DFT results

With DFT (LDA), we obtain for stannite Cu₂CdSiTe₄ (remark: without LO-TO splitting) a highest phonon wavenumber at q = 0 (without LO–TO splitting) of 353 1/cm.
With MACE-MPA-0 (machine-learned potential), we obtain for vanadium iron cobalt silicide (VFeCoSi) (F4̄3m) an average volume per atom of 11.0 Å³/atom.
With DFT (LDA), we obtain for palladium germanide (PdGe) (P2₁3) an average volume per atom of 15.1 Å³/atom. When PdGe (Pnma) is measured, the volume is 15.75 Å³/atom (diffraction).
With GW (G0W0 from r²SCAN), we obtain for Cu2ZnSnS4 (I-4) a theoretical bandgap energy of 0.85 eV.
With DFT-PBEsol, we obtain for barium tin oxide (Ba₃SnO₄) (I4/mmm) a lowest zone-centre optic mode frequency (negative when imaginary) of -329.3 1/cm.
Calculations on Y₂VAsO₈ (I4̄m2) with DFT-r2SCAN (remark: without LO-TO splitting) yield a highest phonon wavenumber at q = 0 (without LO–TO splitting) of 912 1/cm.
Calculations on CuGaSn intermetallic (F4̄3m) with DFT-r2SCAN yield a compression modulus of 78 GPa.
With DFT-PBEsol, we obtain for L10 NiPd a lowest zone-centre optic mode frequency (negative when imaginary) of 194.6 1/cm.
With PET-OMat-S (machine-learned potential), we obtain for Ba₂Ag₃Ga intermetallic (Pmm2) a lowest zone-centre optic mode frequency (negative when imaginary) of 56.10 1/cm.
Calculations on BaZnGa₂Al intermetallic (I4̄m2) with SevenNet-0 (machine-learned potential) yield a compression modulus of 41 GPa.
Calculations on magnesium zinc oxide (MgZnO₂) (P6₃mc) (pressurized to 9 GPa) with DFT-r2SCAN yield a κl,avg (300 K) of 38.50 W/mK, a phonon thermal conductivity κph in the plane normal to c at room temperature of 45.20 W/mK, a lattice thermal conductivity κL along c at room temperature of 25.09 W/mK and a mean κ_lat of the monoisotopic crystal at room temperature of 42.41 W/mK.
Calculations on lithium oxide (Li₂O) (Fm3̄m) (uniaxially strained by +2.4% along [110], zero transverse strain) with PBE0 yield a theoretical Eg^dir of 7.656 eV.
Calculations on cadmium tin selenide (Cd₃SnSe₄) (I4̄2m) (uniaxial strain ε = -2% along [100]) with DFT-r2SCAN yield a lowest zone-centre optic mode frequency (negative when imaginary) of 29.57 1/cm.
Calculations on barium aluminum arsenide (BaAl₂As₂) (R3̄m) with PET-OMat-S (machine-learned potential) yield a G_VRH of 35.18 GPa, a VRH-averaged elastic modulus E of 86.10 GPa, a C11 of 102.2 GPa, a C12 of 23.09 GPa, a C13 of 29.99 GPa and a C33 of 96.65 GPa.
Calculations on Li6BiSb (P4/mmm) with DFT-PBEsol yield an ω_max(Γ) of the simulation cell of 384.1 1/cm and a mixing energy relative to Li₃Sb and Li₃Bi in the Fm3̄m structure of 1.474 meV/atom.
Calculations on GeSi₇C₈ (F4̄3m) with HSE12 yield a theoretical Eg^dir of 2.587 eV.
Calculations on ZrTiN2 (Pmma) with DFT-PBEsol yield an average volume per atom of 10.7 Å³/atom.
Calculations on In₇PAs₆ (R3m) (pressurized to 4 GPa) with HISS+SOC yield a theoretical Eg^dir of 1.135 eV.
With r²SCAN+rVV10, we obtain for WC-type MoP a ρλ perpendicular to the c-axis of 13.16 10⁻¹⁶ Ω m² and a ρλ along the c-axis of 9.145 10⁻¹⁶ Ω m².
With DFT-PBEsol, we obtain for Sr2ScSbO6 (I4/m) (+1.6% biaxial strain in the (110) plane) an ε(0) of 25.1. Experimentally, unstrained Sr2ScSbO6 (tetragonal) has a static permittivity of 12.5 (at 1 MHz).
Calculations on InGa2Al3Sb6 (P3m1) (at 3 GPa) with DFT (LDA) yield an average volume per atom of 28.0 Å³/atom.
With DFT-PBEsol, we obtain for scandium magnesium aluminum oxide (ScMgAlO₄) (R3m) a theoretical Eg^dir of 4.298 eV.
Calculations on barium strontium cadmium sulfide (Ba₂SrCdS₄) (Cmmm) with DFT-r2SCAN yield a harmonic mean of the directional hole effective masses of 0.607 m0.
With DFT-PBEsol, we obtain for Ba₂H₃Br (P3̄m1) (sheared by +3% between the [112̄0] and [11̄00] axes) a lowest zone-centre optic mode frequency (negative when imaginary) of 68.82 1/cm, an average electronic part of the relative permittivity of 4.563 and a zero-frequency electronic refractive index (directional average) of 2.136.
Calculations on ScNi₂Al intermetallic (P4/mmm) with DFT-r2SCAN yield an E_f of -0.54 eV per atom.
With DFT-r2SCAN, we obtain for ZrMg₂Ga intermetallic (I4/mmm) an average volume per atom of 20.5 Å³/atom.
With DFT (LDA), we obtain for Ag3PdNi (P2/m) (at 8 GPa) (remark: doubtful) a maximum local spin moment of 0.000 μB.
With PET-OMat-S (machine-learned potential), we obtain for MgGeN₂ (I4̄2d) (under biaxial strain of -1.2% in the (110) plane) an average volume per atom of 11.9 Å³/atom.
Calculations on RbNaCdF6 (P312) (+1.5% shear strain between [11-20] and [0001]) with DFT-r2SCAN (remark: doubtful: two programs disagree under PBEsol) yield a minimum distance from F to its nearest neighbors of 2.052 Å.
Calculations on Ga6AsSb5 (Pmm2) with rev-vdW-DF2 (remark: doubtful: it includes the strain energy of another functional's geometry) yield an E_f of -0.14 eV per atom.
Calculations on Pb₂Ge₇Si (Cm) with MACE-MPA-0 (machine-learned potential) yield an average volume per atom of 26.1 Å³/atom.
Calculations on cobalt silicide (Co₅Si) (P2/m) with r²SCAN+rVV10 yield an average volume per atom of 10.7 Å³/atom.